How well do first-principles methods describe TiOsP (P-62m)?

### Band gap
| source | value | notes |
|---|---|---|
| vdW-DF2 | 0.00 eV | calculated |
| DFT (LDA) | 0.00 eV | calculated |
| rSCAN | 0.00 eV | calculated |
| hybrid DFT (HSE06) | 0.00 eV | calculated |
| DFT-PBEsol | 0.00 eV | calculated |
| HSEsol | 0.00 eV | calculated |
| TM | 0.00 eV | calculated |
| r²SCAN+rVV10 | 0.00 eV | calculated |
| DFT-PBE | 0.00 eV | calculated |
| BLYP | 0.00 eV | calculated |
| DFT (r2SCAN) | 0.00 eV | calculated |
| AM05 | 0.00 eV | calculated |
| lab | 0 eV | C22 (Fe2P type), a metal, no gap |

### Lattice constant a
| source | value | notes |
|---|---|---|
| DFT (r2SCAN) | 6.226 Å | calculated |
| DFT-PBEsol | 6.217 Å | calculated |
| lab | 6.285 Å | powder X-ray diffraction |

### Lattice constant c
| source | value | notes |
|---|---|---|
| DFT (r2SCAN) | 3.708 Å | calculated |
| DFT-PBEsol | 3.676 Å | calculated |
| lab | 3.625 Å | powder X-ray diffraction |

### Superconducting temperature
| source | value | notes |
|---|---|---|
| PBEsol + spin-orbit coupling | 12 K | calculated |
| PBEsol + spin-orbit coupling, by Allen and Dynes formula | 13 K | calculated |
| PBEsol + spin-orbit coupling, by McMillan's formula | 12 K | calculated |
| lab | 1.2 K | C22 (Fe2P type) |